Calculated properties

compound & space group & case & observed & functional & remark & result \\
\hline
tetragonal CdNiSe4Sn & I-4 & - & - & MACE-MPA-0 (machine-learned potential) & not the ground state & lowest optical phonon at the zone centre (negative if imaginary) 48.94 cm⁻¹ \\
triclinic Cl2Se2Zr & P-1 & - & - & HSE06+D3 & - & calculated smallest direct gap 2.260 eV \\
tetragonal AlTa4W5 & P4/mmm & - & - & PBEsol & - & lowest optical phonon at the zone centre (negative if imaginary) 47.87 cm⁻¹ \\
orthorhombic AsBiFe4 & Imma & - & - & PBEsol & without LO-TO splitting & top optical phonon 298 cm-1 \\
CsKPF6 & P3m1 & - & - & SevenNet-0 (machine-learned potential) & - & energy of formation -2.6 eV/atom \\
CdHg2Zn2Se5 & Imm2 & - & - & PBEsol & - & lowest optical phonon at the zone centre (negative if imaginary) 16.80 cm⁻¹; mean lattice thermal conductivity at 300 K 1.246 W/(m K); mean lattice thermal conductivity at 300 K with a single isotope of each element 1.264 W/(m K) \\
Hf3C2N & P-3m1 & +5.4% shear strain between [0001] and [1-100] & - & LDA (VWN) & - & density of states within about 0.2 eV of the Fermi level 0.164 states/eV per atom \\
cubic FeMoV2 & Fm-3m & constrained to the V2CrFe lattice & - & PBEsol & - & lowest optical phonon at the zone centre (negative if imaginary) 273.8 cm⁻¹ \\
Sn3Si5 & P-43m & - & - & PET-OMat-S (machine-learned potential) & - & bulk modulus 61 GPa \\
cubic Ba2Rh & Fm-3m & - & - & PBEsol+DMFT & - & largest lasting moment of a d shell in the paramagnet 0.025 μB; largest instantaneous moment of a d shell 0.869 μB; mass enhancement of the quasiparticles 1.015 \\
orthorhombic AsSeY2 & Pmmn & - & - & LDA & - & volume 23 Å³/atom \\
Mg3Ti2Ru & P4/mmm & - & - & TM & - & density of states within about 0.2 eV of the Fermi level 1.020 states/eV per atom \\
Zr3Mo & Immm & - & - & HSE06 & - & energy of formation 0.0 eV/atom \\
rhombohedral Mg3STe3Zn & R3m & - & - & TASK & - & mean electron mass 0.22 m_e \\
orthorhombic BaBr3Cs & Pnma & - & - & HSE06 & - & energy of formation -2.3 eV/atom \\
tetragonal BrHfI5Rb2 & I4mm & - & - & r2SCAN+SOC & doubtful & mean electron mass 1.18 m_e \\
monoclinic KLa2NbO6 & C2/m & (010) plane strained biaxially by +3% & - & PBEsol & - & lowest optical phonon at the zone centre (negative if imaginary) 83.66 cm⁻¹ \\
rhombohedral As2SnZn & R3m & - & As2SnZn (I-42d): volume 25.04 Å³/atom (diffraction) & LDA & - & volume 24 Å³/atom \\
monoclinic Al2InPd2 & C2/m & - & - & r2SCAN & - & lattice constant a 7.631 Å; lattice constant b 4.405 Å; lattice constant c 5.186 Å; density 7.270 g/cm³; mean distance to the nearest neighbour 2.522 Å; mean distance from In to its 6 nearest neighbours 2.691 Å \\
trigonal Cu2O4ScY & P-3m1 & - & - & r2SCAN+D3(BJ) & - & energy of formation -2.6 eV/atom \\
orthorhombic AlSn3Ta2 & Fmm2 & - & - & PBEsol & - & volume 22 Å³/atom \\
MgPbSn4Se3S3 & P2/m & - & - & MACE-MPA-0 (machine-learned potential) & - & elastic Debye temperature 213.6 K \\
trigonal Ag2MgSi2Sr & P-3m1 & - & - & HSE06 & - & elastic constant C33 89.88 GPa; elastic constant C44 26.83 GPa; Poisson's ratio (Hill average) 0.268; longitudinal speed of sound in a polycrystal 4.659 km/s; transverse speed of sound in a polycrystal 2.624 km/s; elastic Debye temperature 315.8 K \\
In2AlPSb2 & Imm2 & - & - & HSE06 & - & calculated band gap 0.7 eV \\